According to r2SCAN, monoclinic TaO2 in P2_1/c, No. 14 (nonmagnetic calculation) has a calculated bandgap energy of 0.28 eV. Experiment gives TaO2 (P42/mnm) a band gap of 0.3 eV (film, spectroscopic ellipsometry). At the r2SCAN level, CaHf5Sn3 in I4/mmm (no spin) shows a calculated bandgap energy of 0.00 eV. According to HSE06, Ta2MoO8 in Cm has a calculated bandgap energy of 2.51 eV. According to r2SCAN, monoclinic YOsO4 in P2/c, No. 13 has a calculated bandgap energy of 1.29 eV. According to r2SCAN, FrRb3O in Pm-3m has a calculated bandgap energy of 0.00 eV. At the HSE06 level, LaTh2As3Te in P212121 shows a calculated bandgap energy of 0.57 eV. According to HSE06, Mn3WN4 in P-43m has a calculated bandgap energy of 2.04 eV. At the HSE06 level, tetragonal Zn3Fe2Al4Te12 in I-42m, No. 121 shows a calculated bandgap energy of 1.22 eV. At the HSEsol level, trigonal Cu3Al20Sb21 in P3, No. 143 shows a calculated bandgap energy of 1.27 eV. At the HSE06 level, monoclinic Ta2NbO8 in P2, No. 3 shows a calculated bandgap energy of 3.73 eV. According to GW (G0W0 from r²SCAN), rhombohedral Li6ZnV3O3H6F23 in R3, No. 146 (start: r²SCAN) has a calculated bandgap energy of 9.15 eV. At the r²SCAN+rVV10 level, Ru2AgP3 in P21/m shows a calculated bandgap energy of 0.00 eV. According to r2SCAN, Sc3ZrN in R3m has a calculated bandgap energy of 0.00 eV. According to r²SCAN+U, Fe5Ru3O15 in P6322 has a calculated bandgap energy of 0.43 eV. At the r2SCAN level, orthorhombic AuSnO3 in Cmmm, No. 65 shows a calculated bandgap energy of 0.00 eV. At the r²SCAN+rVV10 level, monoclinic Fe2RuPdP4 in Pm, No. 6 shows a calculated bandgap energy of 0.00 eV. At the r2SCAN level, orthorhombic NbSn in Immm, No. 71 (nonmagnetic calculation) shows a calculated bandgap energy of 0.00 eV. According to HSE06, rhombohedral Sr3V2O8 in R-3m, No. 166 has a calculated bandgap energy of 5.29 eV. In experiments on Sr3V2O8 (R-3m), the band gap is 3.45 eV (powder, 295 K, UV-visible diffuse reflectance). According to HSE06, CrS in P63/mmc has a calculated bandgap energy of 0.00 eV. According to DD-r²SCANH, cubic Si3PH6 in I2_13, No. 199 has a calculated bandgap energy of 8.19 eV. According to HSE06, Cu3(PO4)2 in P21/c has a calculated bandgap energy of 3.86 eV. According to r²SCAN+U+rVV10, Sn2VO6 in Pmn21 has a calculated bandgap energy of 1.36 eV. According to HSE06, alpha-LiMgP has a calculated bandgap energy of 2.16 eV. In experiments on LiMgP (F-43m), the band gap is 2.3 eV (cubic MgAgAs type (C1b, half-Heusler), powder, 300 K, UV-Vis diffuse reflectance). According to r²SCAN+U+rVV10, CuSi2O5 in P2/m has a calculated bandgap energy of 2.50 eV.